First-principles data

With HSE06 hybrid DFT, we obtain for CoLaH6 in R-3m a calculated smallest direct gap of 3.436 eV. Calculations on InSc2YN4 in I4/mmm (+1% strain applied along the [110] axis) with DD-RSH-CAM yield a calculated band gap of 1.72 eV. Calculations on CuGeP2 in I-42d with MACE-MPA-0 (machine-learned potential) yield a bulk modulus of 73 GPa. Calculations on H4SnNI3 in R3 with DFT (PBEsol) yield an elastic Debye temperature of 129.7 K. Calculations on CoRhBaSb2 in I-4m2 with TASK yield a net magnetic moment of 0.38 μB/atom. Calculations on SnMgPb3Te5 in R3m with r2SCAN meta-GGA yield a mean electron effective mass of 0.16 m_e. When MgWO4 (P2/c) is measured, the volume is 11.00 Å³/atom (diffraction). Calculations on MgWO4 in I41/a with PET-OMat-S (machine-learned potential) yield a volume of 11.4 Å³/atom. Calculations on AlFe in Imma (biaxially strained by +3% in the (001) plane, cell otherwise fixed) with r2SCAN meta-GGA (remark: without LO-TO splitting) yield a highest zone-center phonon frequency of 356 cm-1. Calculations on Pd4AgGaP in P4/mmm with r2SCAN+D3(BJ) yield a density of states within about 0.2 eV of the Fermi level of 0.394 states/eV per atom. Calculations on ordered Mg0.5Zn0.5S0.5Se0.5 in P4/mmm with DFT (PBEsol) (remark: without LO-TO splitting) yield a highest zone-center phonon frequency of 265 cm-1. Calculations on Cs2MgI3Br in Immm with DFT (PBEsol) yield a mean electron effective mass of 0.40 m_e. With DFT (PBEsol), we obtain for PtTiSi in F-43m a lowest optical phonon at the zone centre (negative if imaginary) of 258.4 cm⁻¹, a mean lattice thermal conductivity at 300 K of 31.42 W/(m K) and a mean lattice thermal conductivity at 300 K with a single isotope of each element of 32.91 W/(m K).